PET-MAD-S 1.6 (machine-learned potential) run on IrRh3Cu3 (No. 176) finished: V/N = 13.0 Å³/atom
r2SCAN run on ordered BaTe0.25Se0.75 (No. 229) finished: V/N = 33.3 Å³/atom
MACE-MPA-0 (machine-learned potential) run on AgMnZrS4 (No. 74) (remark: not the ground state) finished: V/N = 21.2 Å³/atom
r2SCAN run on VNi6Ge6 (P6/mmm) finished: V/N = 12.9 Å³/atom
r2SCAN run on ordered Ge0.5Si3.5C (No. 1) finished: V/N = 16.1 Å³/atom
r²SCAN+D3(BJ)-ATM run on In2S3 (indium sulfide) (No. 70) finished: V/N = 22.7 Å³/atom [expt.: In2S3 (R-3c): volume 21.83 Å³/atom (diffraction)]
rev-vdW-DF2 run on GeBiSbSe4 (No. 6) finished: V/N = 26.7 Å³/atom
r2SCAN run on Pd5CuIn4 (No. 123) finished: V/N = 16.6 Å³/atom
EAM (force field) run on Ti2Mo (No. 139) finished: V/N = 16.8 Å³/atom
BEEF-vdW run on CsKMg2Sb2 (P4mm) finished: V/N = 36.2 Å³/atom
r2SCAN run on RhPt2Cu4Ni (No. 139) finished: V/N = 12.7 Å³/atom
PBEsol run on CmAs (No. 225) finished: V/N = 24.6 Å³/atom
r2SCAN run on Fe3GaSi2 (P6/mmm) finished: V/N = 13.4 Å³/atom
r2SCAN run on NaPrO2 (No. 141) finished: V/N = 15.2 Å³/atom
HSE06 run on MgCdAgInS4 (Cm) finished: V/N = 24.4 Å³/atom
r2SCAN run on TaW2Mo4 (No. 107) finished: V/N = 16.0 Å³/atom
r2SCAN run on VOF (vanadium(III) oxyfluoride) (No. 62) finished: V/N = 9.8 Å³/atom
PBEsol run on Ni8SnAs2 (No. 2) finished: V/N = 12.0 Å³/atom
PBEsol run on Y2ZnAl (No. 123) finished: V/N = 22.3 Å³/atom
r²SCAN+SOC run on LaPtSi2 (Cmcm) finished: V/N = 19.6 Å³/atom
HSE06 run on Li2ZnSiSe2Te2 (C2) finished: V/N = 25.4 Å³/atom
PBEsol run on PdAl4Si (No. 141) finished: V/N = 17.3 Å³/atom
PBEsol run on Sc5BiSb3Te (No. 8) finished: V/N = 24.7 Å³/atom
r²SCAN+SOC run on NbWMo2 (No. 71) finished: V/N = 16.2 Å³/atom